{"formula": "Al2 O5 Si1", "sg": "C2/c, No. 15", "case": "temperature: 300", "xc": "Boltzmann equation in the hybrid HSE06", "HSE06-BTE ⟨κ_l⟩ at 300 K [W/mK]": 42.32, "HSE06 lattice thermal conductivity along the least conductive direction at 300 K [W/mK]": 33.3, "anisotropy factor κ_lat(max)/κ_lat(min) at T = 300 K from the BTE with the HSE06 hybrid functional": 1.62, "mean frequency-normalised phonon linewidth at 300 K from HSE06 Boltzmann transport [%]": 0.64, "off-diagonal share of the lattice thermal conductivity at 300 K in an HSE06 BTE calculation [%]": 1.46, "observed": "Al2 O5 Si1 (sillimanite, Pnma): thermal conductivity = 9.11 W/(m K) (298 K)"}
{"formula": "Be7 Mg1 O8", "sg": "P3m1, No. 156", "case": "temperature: 300, grain: 20", "xc": "Boltzmann equation in the hybrid HSE06", "HSE06-BTE ⟨κ_l⟩ at 300 K [W/mK]": 50.37, "smallest principal value of the HSE06 BTE lattice thermal conductivity tensor at 300 K [W/mK]": 47.40, "anisotropy factor κ_lat(max)/κ_lat(min) at T = 300 K from the BTE with the HSE06 hybrid functional": 1.19, "mean frequency-normalised phonon linewidth at 300 K from HSE06 Boltzmann transport [%]": 0.40, "average lattice thermal conductivity at 300 K for a grain size of 20 nm (HSE06) [W/mK]": 14.6}
{"formula": "O11 Ti4 W1", "sg": "C2, No. 5", "case": "temperature: 300", "xc": "Boltzmann equation in the hybrid HSE06", "HSE06-BTE ⟨κ_l⟩ at 300 K [W/mK]": 3.83, "HSE06 lattice thermal conductivity along the least conductive direction at 300 K [W/mK]": 2.60, "κ_lat anisotropy (most conductive over least conductive direction) at T = 300 K in HSE06": 2.1, "mean fractional phonon linewidth ⟨Γ/ω⟩ at T = 300 K from HSE06 [%]": 4.4, "off-diagonal share of the lattice thermal conductivity at 300 K in an HSE06 BTE calculation [%]": 21.04}
{"formula": "HfSiO4", "sg": "I41/amd", "case": "temperature: 300", "xc": "Boltzmann equation in the hybrid HSE06", "HSE06-BTE ⟨κ_l⟩ at 300 K [W/mK]": 19.96, "HSE06 lattice thermal conductivity along the least conductive direction at 300 K [W/mK]": 18.9, "anisotropy factor κ_lat(max)/κ_lat(min) at T = 300 K from the BTE with the HSE06 hybrid functional": 1.17, "mean frequency-normalised phonon linewidth at 300 K from HSE06 Boltzmann transport [%]": 1.01, "observed": "thermal conductivity = 11 W/(m K) (polycrystal, 295 K)"}
{"formula": "Au2 Cd1 S4 Sn1", "sg": "C2/m, No. 12", "case": "temperature: 300", "xc": "Boltzmann equation in the hybrid HSE06", "HSE06-BTE ⟨κ_l⟩ at 300 K [W/mK]": 3.72, "HSE06 lattice thermal conductivity along the least conductive direction at 300 K [W/mK]": 2.36, "κ_lat anisotropy (most conductive over least conductive direction) at T = 300 K in HSE06": 2.4, "mean fractional phonon linewidth ⟨Γ/ω⟩ at T = 300 K from HSE06 [%]": 2.6, "off-diagonal share of the lattice thermal conductivity at 300 K in an HSE06 BTE calculation [%]": 3.32}
{"formula": "Be2 Mg1 S3", "sg": "Cmc2_1, No. 36", "case": "temperature: 300", "xc": "Boltzmann equation in the hybrid HSE06", "HSE06-BTE ⟨κ_l⟩ at 300 K [W/mK]": 26.03, "smallest principal value of the HSE06 BTE lattice thermal conductivity tensor at 300 K [W/mK]": 24.48, "anisotropy factor κ_lat(max)/κ_lat(min) at T = 300 K from the BTE with the HSE06 hybrid functional": 1.11, "mean frequency-normalised phonon linewidth at 300 K from HSE06 Boltzmann transport [%]": 0.61, "off-diagonal share of the lattice thermal conductivity at 300 K in an HSE06 BTE calculation [%]": 0.77}
{"formula": "Al1 Nb3 O6", "sg": "P6_322, No. 182", "case": "temperature: 300", "xc": "Boltzmann equation in the hybrid HSE06", "HSE06-BTE ⟨κ_l⟩ at 300 K [W/mK]": 23.08, "HSE06 lattice thermal conductivity along the least conductive direction at 300 K [W/mK]": 12.6, "anisotropy factor κ_lat(max)/κ_lat(min) at T = 300 K from the BTE with the HSE06 hybrid functional": 2.24, "mean frequency-normalised phonon linewidth at 300 K from HSE06 Boltzmann transport [%]": 0.74, "off-diagonal share of the lattice thermal conductivity at 300 K in an HSE06 BTE calculation [%]": 1.86}
{"formula": "Co1 Fe1 Sb1 Sn1 Ta2", "sg": "R3m, No. 160", "case": "temperature: 300", "xc": "Boltzmann equation in the hybrid HSE06", "HSE06-BTE ⟨κ_l⟩ at 300 K [W/mK]": 24.21, "smallest principal value of the HSE06 BTE lattice thermal conductivity tensor at 300 K [W/mK]": 24.06, "anisotropy factor κ_lat(max)/κ_lat(min) at T = 300 K from the BTE with the HSE06 hybrid functional": 1.01, "mean frequency-normalised phonon linewidth at 300 K from HSE06 Boltzmann transport [%]": 0.44, "off-diagonal share of the lattice thermal conductivity at 300 K in an HSE06 BTE calculation [%]": 0.50}
{"formula": "Cu1 O2 Zn1", "sg": "P4_2/mmc, No. 131", "case": "temperature: 300", "xc": "Boltzmann equation in the hybrid HSE06", "remark": "without scattering by spins", "HSE06-BTE ⟨κ_l⟩ at 300 K [W/mK]": 32.15, "smallest principal value of the HSE06 BTE lattice thermal conductivity tensor at 300 K [W/mK]": 15.51, "anisotropy factor κ_lat(max)/κ_lat(min) at T = 300 K from the BTE with the HSE06 hybrid functional": 2.61}
{"formula": "Al2 N4 Si1 Zn1", "sg": "I-42m, No. 121", "case": "temperature: 300", "xc": "Boltzmann equation in the hybrid HSE06", "HSE06-BTE ⟨κ_l⟩ at 300 K [W/mK]": 70.97, "smallest principal value of the HSE06 BTE lattice thermal conductivity tensor at 300 K [W/mK]": 70.41, "anisotropy factor κ_lat(max)/κ_lat(min) at T = 300 K from the BTE with the HSE06 hybrid functional": 1.02, "mean frequency-normalised phonon linewidth at 300 K from HSE06 Boltzmann transport [%]": 0.40, "off-diagonal share of the lattice thermal conductivity at 300 K in an HSE06 BTE calculation [%]": 0.22}
{"formula": "B1 Ba1 F2 Ga1 O3", "sg": "P6_3/m, No. 176", "case": "temperature: 300", "xc": "Boltzmann equation in the hybrid HSE06", "HSE06-BTE ⟨κ_l⟩ at 300 K [W/mK]": 1.61, "HSE06 lattice thermal conductivity along the least conductive direction at 300 K [W/mK]": 1.50, "κ_lat anisotropy (most conductive over least conductive direction) at T = 300 K in HSE06": 1.1, "mean fractional phonon linewidth ⟨Γ/ω⟩ at T = 300 K from HSE06 [%]": 3.6, "off-diagonal share of the lattice thermal conductivity at 300 K in an HSE06 BTE calculation [%]": 15.00}
{"formula": "WBO3", "sg": "R-3c", "case": "temperature: 300, grain: 20", "xc": "Boltzmann equation in the hybrid HSE06", "remark": "without scattering by spins", "HSE06-BTE ⟨κ_l⟩ at 300 K [W/mK]": 28.58, "smallest principal value of the HSE06 BTE lattice thermal conductivity tensor at 300 K [W/mK]": 28.29, "anisotropy factor κ_lat(max)/κ_lat(min) at T = 300 K from the BTE with the HSE06 hybrid functional": 1.02, "average lattice thermal conductivity at 300 K for a grain size of 20 nm (BTE, HSE06) [W/mK]": 7.49}
{"formula": "zinc-blende ZnO", "case": "temperature: 300", "xc": "Boltzmann equation in the hybrid HSE06", "HSE06-BTE ⟨κ_l⟩ at 300 K [W/mK]": 59.64, "smallest principal value of the HSE06 BTE lattice thermal conductivity tensor at 300 K [W/mK]": 59.64, "anisotropy factor κ_lat(max)/κ_lat(min) at T = 300 K from the BTE with the HSE06 hybrid functional": 1.00, "mean frequency-normalised phonon linewidth at 300 K from HSE06 Boltzmann transport [%]": 0.82, "off-diagonal share of the lattice thermal conductivity at 300 K in an HSE06 BTE calculation [%]": 0.66, "observed": "ZnO (P63mc): thermal conductivity = 60 W/(m K) (ceramic, 298 K, 0.5% porosity)"}
{"formula": "Ba2CuWO6", "sg": "I4/mmm", "case": "temperature: 300", "xc": "Boltzmann equation in the hybrid HSE06", "remark": "without scattering by spins", "HSE06-BTE ⟨κ_l⟩ at 300 K [W/mK]": 4.61, "smallest principal value of the HSE06 BTE lattice thermal conductivity tensor at 300 K [W/mK]": 2.99, "anisotropy factor κ_lat(max)/κ_lat(min) at T = 300 K from the BTE with the HSE06 hybrid functional": 1.82}
{"formula": "Mg1 Rb2 Sn1 Te4", "sg": "I-42m, No. 121", "case": "temperature: 300", "xc": "Boltzmann equation in the hybrid HSE06", "HSE06-BTE ⟨κ_l⟩ at 300 K [W/mK]": 0.76, "smallest principal value of the HSE06 BTE lattice thermal conductivity tensor at 300 K [W/mK]": 0.46, "anisotropy factor κ_lat(max)/κ_lat(min) at T = 300 K from the BTE with the HSE06 hybrid functional": 2.98, "mean frequency-normalised phonon linewidth at 300 K from HSE06 Boltzmann transport [%]": 2.97, "off-diagonal share of the lattice thermal conductivity at 300 K in an HSE06 BTE calculation [%]": 10.19}
{"formula": "ZnCoRhO4", "sg": "Imma", "case": "temperature: 300", "xc": "Boltzmann equation in the hybrid HSE06", "HSE06-BTE ⟨κ_l⟩ at 300 K [W/mK]": 53.31, "HSE06 lattice thermal conductivity along the least conductive direction at 300 K [W/mK]": 52.2, "anisotropy factor κ_lat(max)/κ_lat(min) at T = 300 K from the BTE with the HSE06 hybrid functional": 1.07, "mean frequency-normalised phonon linewidth at 300 K from HSE06 Boltzmann transport [%]": 0.38, "off-diagonal share of the lattice thermal conductivity at 300 K in an HSE06 BTE calculation [%]": 0.44}
{"formula": "1T-SnSe2", "sg": "P-3m1, No. 164", "case": "temperature: 300", "xc": "Boltzmann equation in the hybrid HSE06+D3", "HSE06-BTE ⟨κ_l⟩ at 300 K [W/mK]": 7.06, "smallest principal value of the HSE06 BTE lattice thermal conductivity tensor at 300 K [W/mK]": 2.10, "anisotropy factor κ_lat(max)/κ_lat(min) at T = 300 K from the BTE with the HSE06 hybrid functional": 4.54, "mean frequency-normalised phonon linewidth at 300 K from HSE06 Boltzmann transport [%]": 1.64, "off-diagonal share of the lattice thermal conductivity at 300 K in an HSE06 BTE calculation [%]": 1.27, "observed": "thermal conductivity = 6.9 W/(m K) (single crystal, in the basal plane, 300 K, laser flash)"}
{"formula": "F5 Rb2 Y1", "sg": "Pnma, No. 62", "case": "temperature: 300", "xc": "Boltzmann equation in the hybrid HSE06", "HSE06-BTE ⟨κ_l⟩ at 300 K [W/mK]": 0.84, "smallest principal value of the HSE06 BTE lattice thermal conductivity tensor at 300 K [W/mK]": 0.62, "anisotropy factor κ_lat(max)/κ_lat(min) at T = 300 K from the BTE with the HSE06 hybrid functional": 1.94, "mean fractional phonon linewidth ⟨Γ/ω⟩ at T = 300 K from HSE06 [%]": 7.1, "proportion of κ_lat carried by interband phonon tunnelling at 300 K in HSE06 [%]": 40}
{"formula": "O4 Rh1 Ta1", "sg": "I4_1md, No. 109", "case": "temperature: 300", "xc": "Boltzmann equation in the hybrid HSE06", "HSE06-BTE ⟨κ_l⟩ at 300 K [W/mK]": 17.73, "smallest principal value of the HSE06 BTE lattice thermal conductivity tensor at 300 K [W/mK]": 17.48, "anisotropy factor κ_lat(max)/κ_lat(min) at T = 300 K from the BTE with the HSE06 hybrid functional": 1.04, "mean frequency-normalised phonon linewidth at 300 K from HSE06 Boltzmann transport [%]": 0.95, "off-diagonal share of the lattice thermal conductivity at 300 K in an HSE06 BTE calculation [%]": 2.23}
{"formula": "Cu3TiTa3O11", "sg": "Cc", "case": "temperature: 300", "xc": "Boltzmann equation in the hybrid HSE06", "HSE06-BTE ⟨κ_l⟩ at 300 K [W/mK]": 2.06, "mean frequency-normalised phonon linewidth at 300 K from HSE06 Boltzmann transport [%]": 3.11, "off-diagonal share of the lattice thermal conductivity at 300 K in an HSE06 BTE calculation [%]": 36.18}
{"formula": "cubic Y2O3", "sg": "Ia-3, No. 206", "case": "temperature: 300", "xc": "Boltzmann equation in the hybrid HSE06", "HSE06-BTE ⟨κ_l⟩ at 300 K [W/mK]": 12.95, "HSE06 lattice thermal conductivity along the least conductive direction at 300 K [W/mK]": 12.9, "anisotropy factor κ_lat(max)/κ_lat(min) at T = 300 K from the BTE with the HSE06 hybrid functional": 1.00, "mean frequency-normalised phonon linewidth at 300 K from HSE06 Boltzmann transport [%]": 1.40, "off-diagonal share of the lattice thermal conductivity at 300 K in an HSE06 BTE calculation [%]": 7.00, "observed": "thermal conductivity = 14 W/(m K) (cubic, polycrystal, 300 K)"}
{"formula": "Au1 Na1 S1", "sg": "Ccc2, No. 37", "case": "temperature: 300", "xc": "Boltzmann equation in the hybrid HSE06", "HSE06-BTE ⟨κ_l⟩ at 300 K [W/mK]": 0.93, "smallest principal value of the HSE06 BTE lattice thermal conductivity tensor at 300 K [W/mK]": 0.84, "anisotropy factor κ_lat(max)/κ_lat(min) at T = 300 K from the BTE with the HSE06 hybrid functional": 1.31, "mean frequency-normalised phonon linewidth at 300 K from HSE06 Boltzmann transport [%]": 4.30, "off-diagonal share of the lattice thermal conductivity at 300 K in an HSE06 BTE calculation [%]": 20.00}
{"formula": "cubic HgTe", "sg": "F-43m, No. 216", "case": "temperature: 300", "xc": "Boltzmann equation in the hybrid HSE06", "remark": "without scattering by electrons", "HSE06-BTE ⟨κ_l⟩ at 300 K [W/mK]": 2.45, "smallest principal value of the HSE06 BTE lattice thermal conductivity tensor at 300 K [W/mK]": 2.45, "anisotropy factor κ_lat(max)/κ_lat(min) at T = 300 K from the BTE with the HSE06 hybrid functional": 1.00, "observed": "thermal conductivity = 0.02 W/(cm K), or 2 W/(m K)"}
{"formula": "O10 Sn3 Zn4", "sg": "Pmn2_1, No. 31", "case": "temperature: 300", "xc": "Boltzmann equation in the hybrid HSE06", "HSE06-BTE ⟨κ_l⟩ at 300 K [W/mK]": 18.59, "smallest principal value of the HSE06 BTE lattice thermal conductivity tensor at 300 K [W/mK]": 10.10, "anisotropy factor κ_lat(max)/κ_lat(min) at T = 300 K from the BTE with the HSE06 hybrid functional": 2.85, "mean frequency-normalised phonon linewidth at 300 K from HSE06 Boltzmann transport [%]": 0.93, "off-diagonal share of the lattice thermal conductivity at 300 K in an HSE06 BTE calculation [%]": 3.41}
{"formula": "Hf1 O2", "sg": "Pbcn, No. 60", "case": "temperature: 300, grain: 20", "xc": "Boltzmann equation in the hybrid HSE06", "HSE06-BTE ⟨κ_l⟩ at 300 K [W/mK]": 14.36, "smallest principal value of the HSE06 BTE lattice thermal conductivity tensor at 300 K [W/mK]": 10.75, "anisotropy factor κ_lat(max)/κ_lat(min) at T = 300 K from the BTE with the HSE06 hybrid functional": 1.52, "mean frequency-normalised phonon linewidth at 300 K from HSE06 Boltzmann transport [%]": 1.30, "off-diagonal share of the lattice thermal conductivity at 300 K in an HSE06 BTE calculation [%]": 2.00, "average lattice thermal conductivity at 300 K for a grain size of 20 nm (HSE06) [W/mK]": 5.4, "observed": "Hf1 O2 (phase not stated): thermal conductivity = 1.67 W/(m K) (311 K)"}
{"formula": "Na2 Ni1 O4 Pb1", "sg": "C2/c, No. 15", "case": "temperature: 300", "xc": "Boltzmann equation in the hybrid HSE06", "remark": "without scattering by spins", "HSE06-BTE ⟨κ_l⟩ at 300 K [W/mK]": 3.56, "smallest principal value of the HSE06 BTE lattice thermal conductivity tensor at 300 K [W/mK]": 2.80, "anisotropy factor κ_lat(max)/κ_lat(min) at T = 300 K from the BTE with the HSE06 hybrid functional": 1.72}
{"formula": "As3 S3 Se1 Si3 W2", "sg": "P-6, No. 174", "case": "temperature: 300", "xc": "Boltzmann equation in the hybrid HSE06+D3", "HSE06-BTE ⟨κ_l⟩ at 300 K [W/mK]": 42.33, "smallest principal value of the HSE06 BTE lattice thermal conductivity tensor at 300 K [W/mK]": 2.91, "anisotropy factor κ_lat(max)/κ_lat(min) at T = 300 K from the BTE with the HSE06 hybrid functional": 21.34, "mean frequency-normalised phonon linewidth at 300 K from HSE06 Boltzmann transport [%]": 0.20, "off-diagonal share of the lattice thermal conductivity at 300 K in an HSE06 BTE calculation [%]": 0.49}
{"formula": "Cu1 Na1 O2", "sg": "C2/m, No. 12", "case": "temperature: 300", "xc": "Boltzmann equation in the hybrid HSE06", "HSE06-BTE ⟨κ_l⟩ at 300 K [W/mK]": 16.58, "smallest principal value of the HSE06 BTE lattice thermal conductivity tensor at 300 K [W/mK]": 4.15, "anisotropy factor κ_lat(max)/κ_lat(min) at T = 300 K from the BTE with the HSE06 hybrid functional": 9.15, "mean frequency-normalised phonon linewidth at 300 K from HSE06 Boltzmann transport [%]": 2.16, "off-diagonal share of the lattice thermal conductivity at 300 K in an HSE06 BTE calculation [%]": 1.63}
{"formula": "Cd1 Cu1 S4 Si1 Tl1", "sg": "P3_1, No. 144", "case": "temperature: 300", "xc": "Boltzmann equation in the hybrid HSE06", "HSE06-BTE ⟨κ_l⟩ at 300 K [W/mK]": 0.71, "smallest principal value of the HSE06 BTE lattice thermal conductivity tensor at 300 K [W/mK]": 0.61, "anisotropy factor κ_lat(max)/κ_lat(min) at T = 300 K from the BTE with the HSE06 hybrid functional": 1.24, "mean fractional phonon linewidth ⟨Γ/ω⟩ at T = 300 K from HSE06 [%]": 6.5, "proportion of κ_lat carried by interband phonon tunnelling at 300 K in HSE06 [%]": 25}
{"formula": "Ca2 Hf1 O4", "sg": "Pbam, No. 55", "case": "temperature: 300", "xc": "Boltzmann equation in the hybrid HSE06", "HSE06-BTE ⟨κ_l⟩ at 300 K [W/mK]": 8.62, "smallest principal value of the HSE06 BTE lattice thermal conductivity tensor at 300 K [W/mK]": 5.68, "anisotropy factor κ_lat(max)/κ_lat(min) at T = 300 K from the BTE with the HSE06 hybrid functional": 2.46, "mean frequency-normalised phonon linewidth at 300 K from HSE06 Boltzmann transport [%]": 2.03, "off-diagonal share of the lattice thermal conductivity at 300 K in an HSE06 BTE calculation [%]": 4.63}
{"formula": "wurtzite AlSb", "case": "temperature: 300", "xc": "Boltzmann equation in the hybrid HSE06", "HSE06-BTE ⟨κ_l⟩ at 300 K [W/mK]": 49.08, "smallest principal value of the HSE06 BTE lattice thermal conductivity tensor at 300 K [W/mK]": 48.25, "anisotropy factor κ_lat(max)/κ_lat(min) at T = 300 K from the BTE with the HSE06 hybrid functional": 1.03, "mean frequency-normalised phonon linewidth at 300 K from HSE06 Boltzmann transport [%]": 0.18, "off-diagonal share of the lattice thermal conductivity at 300 K in an HSE06 BTE calculation [%]": 0.05, "observed": "AlSb (zincblende, F-43m): thermal conductivity = 0.56 W/(cm K) (polycrystal, 300 K, large grain)"}
{"formula": "Ga1 O4 Sb1", "sg": "I4_1md, No. 109", "case": "temperature: 300", "xc": "Boltzmann equation in the hybrid HSE06", "HSE06-BTE ⟨κ_l⟩ at 300 K [W/mK]": 25.47, "HSE06 lattice thermal conductivity along the least conductive direction at 300 K [W/mK]": 23.9, "anisotropy factor κ_lat(max)/κ_lat(min) at T = 300 K from the BTE with the HSE06 hybrid functional": 1.20, "mean frequency-normalised phonon linewidth at 300 K from HSE06 Boltzmann transport [%]": 1.04, "off-diagonal share of the lattice thermal conductivity at 300 K in an HSE06 BTE calculation [%]": 2.18}